Calculated properties

Task: estimate the PBE result for Co2CuAl in No. 187.
Answer: D_calc 7.272 g cm⁻³, ⟨dNN⟩ 2.493 Å, unit-cell edge length a 2.615 Å, cell parameter along the c axis 8.033 Å and average of the 12 shortest interatomic distances from the Cu site 2.584 Å

Q: What does PBEsol give for Hf3GeO8 in P-42m (on the lattice of Hf3ZrO8) (remark: doubtful: two programs disagree under PBEsol)?
A: The static dielectric constant κ is 22.1.

Q: What does PET-OMat-S (machine-learned potential) give for ordered Ta0.5Nb0.5ZrO4 in No. 115 (at 7.5 GPa)?
A: The volume is 10.7 Å^3/atom.

Q: What does PBE give for GeSi2O6 in No. 5 (+3.6% biaxial strain in the (010) plane)?
A: The theoretical direct band gap is 4.356 eV.

Task: estimate the MACE-MPA-0 (machine-learned potential) result for ordered Mg0.5Cd0.25Zn0.25O in No. 123 (+1% biaxial strain in the (110) plane).
Answer: elastic strain energy 1.817 meV atom⁻¹ and average in-plane stress (σxx + σyy)/2 (tensile > 0) 2.613 GPa

Task: estimate the LDA result for ScCdInO4 in No. 74.
Answer: directional harmonic mean hole mass ⟨1/mh*⟩⁻¹ 2.181 m_e

Q: What does PET-OMAD-S (machine-learned potential) give for ordered In0.75Ga0.25Se in No. 121 (-1.5% uniaxial strain along [001])?
A: The volume is 25.4 Å^3/atom.

Q: What does LDA give for LaAgAu in No. 187 (remark: doubtful: it includes the strain energy of another functional's geometry)?
A: The heat of formation is -0.50 eV/atom.

Experiment gives unstrained La3InN (Pm-3m) a volume of 26.96 Å³/atom (diffraction).
Q: What does PBEsol give for antiperovskite La3InN in No. 221 (-1% biaxial strain in the (001) plane)?
A: The volume is 25.6 Å^3/atom.

Q: What does PBE give for a sheet of PbZnTe2 (+1% biaxial strain in its plane)?
A: The ionization energy is 5.48 eV.

Q: What does r2SCAN give for WP in No. 187 (on the lattice of NbP)?
A: The lowest optical-branch frequency at the BZ center (negative for an imaginary mode) is 311.8 cm⁻¹.

Task: estimate the PBEsol result for hexagonal InGaO3 (+2% biaxial strain in the (0001) plane).
Answer: directional harmonic mean hole mass ⟨1/mh*⟩⁻¹ 1.508 m_e, elastic strain energy 7.710 meV atom⁻¹ and average in-plane stress (σxx + σyy)/2 (tensile > 0) 5.330 GPa

Task: estimate the PET-MAD-S 1.6 (machine-learned potential) result for Sr6SiN2S in No. 123.
Answer: elastic constant C44 20.99 GPa

As measured, unstrained NiSi (Pnma) has a volume of 12.09 Å³/atom (diffraction).
Q: What does LDA give for NiSi in No. 59 (+1.2% uniaxial strain along [010])?
A: The volume is 11.0 Å^3/atom.

Q: What does rSCAN give for TiTa in No. 65 (+2.4% uniaxial strain along [100], other dimensions held)?
A: The density of states within about 0.2 eV of the Fermi energy is 1.757 states/eV per atom and the avg. Fermi velocity vF is 3.436 10⁵ m/s.

Q: What does PW91 give for a 2D sheet of ordered W0.5Mo0.5Te2 (+2.4% biaxial strain in its plane)?
A: The average electron effective mass is 0.37 m_e.

Q: What does PBE give for LaAlO3 in I4/mcm (-1.5% uniaxial strain along [001])?
A: The elastic strain energy is 2.068 meV atom⁻¹ and the uniaxial tensile stress (negative in compression) is -3.839 GPa.

Task: estimate the MS2 result for Cs2SnBrClI4 in No. 107 (+1.5% biaxial strain in the (001) plane) (remark: doubtful).
Answer: directional harmonic mean hole mass ⟨1/mh*⟩⁻¹ 0.935 m_e

Q: What does PBEsol give for BaPd2P2 in No. 123 (at 0.5 GPa)?
A: The volume is 19.9 Å^3/atom.

Q: What does vdW-DF give for PbAs2O6 in No. 162 (on the lattice of HgAs2O6)?
A: The elastic constant C33 is 151.8 GPa, the elastic constant C44 is 63.10 GPa, the ν_VRH is 0.312, the aggregate compressional wave velocity VP is 5.844 km s⁻¹, the transverse sound velocity vt of the polycrystalline aggregate is 3.053 km s⁻¹ and the Debye temperature from elastic constants is 434.9 K.

As measured, Si (Fd-3m) has a volume of 20.02 Å³/atom (300 K, diffraction).
Task: estimate the CHGNet 0.3.0 (machine-learned potential) result for Si-XII.
Answer: volume 18.5 Å^3/atom

Q: What does PBEsol give for Hf2ZrV2O10 in No. 160?
A: The volume is 9.9 Å^3/atom.

Q: What does HSE06@PBE give for Zn4Te2SSe in Amm2 (at 2 GPa)?
A: The theoretical direct band gap is 1.853 eV.

In experiments on InSb (F-43m), the volume is 34.12 Å³/atom (diffraction).
Task: estimate the SevenNet-l3i5 (machine-learned potential) result for rocksalt InSb.
Answer: volume 29.0 Å^3/atom

Task: estimate the PBE result for ordered Zr0.5Ti0.5Si0.5Ge0.5 in No. 25.
Answer: unit-cell edge length a 3.774 Å, b 7.521 Å, cell parameter along the c axis 4.879 Å, D_calc 5.751 g cm⁻³ and ⟨dNN⟩ 2.650 Å

Q: What does r2SCAN give for CdMn3O7 in R-3?
A: The theoretical k-mesh bandgap (can be wider than the actual bandgap, values under 0.1 eV given as 0) is 1.84 eV.

Task: estimate the PET-OMat-S (machine-learned potential) result for LaAgOS in P3m1 (-0.8% biaxial strain in the (0001) plane).
Answer: lowest optical-branch frequency at the BZ center (negative for an imaginary mode) 34.15 cm⁻¹

When LaLuO3 (perovskite, Pnma) is measured, the static permittivity is 22 (single crystal).
Task: estimate the PBEsol result for LaLuO3 in No. 11.
Answer: static dielectric constant κ 20.4

In the lab, SiC (β, F-43m) shows a bulk modulus of 220 GPa.
Task: estimate the PBEsol result for rock-salt SiC in Fm-3m.
Answer: incompressibility 258 GPa

Task: estimate the rSCAN result for BaAu5 in No. 191 (+3% uniaxial strain along [1-100]) (remark: doubtful: the k-mesh, or the interpolation on it, may be too coarse).
Answer: density of states within about 0.2 eV of the Fermi energy 0.431 states/eV per atom

Q: What does PBEsol give for a 2D sheet of SnSSe (remark: doubtful)?
A: The ionization energy is 6.31 eV.

Task: estimate the PBE result for Pb4S3Se in Cmmm (-3% biaxial strain in the (001) plane) (remark: without LO-TO splitting).
Answer: highest Γ-point phonon frequency 227 cm⁻¹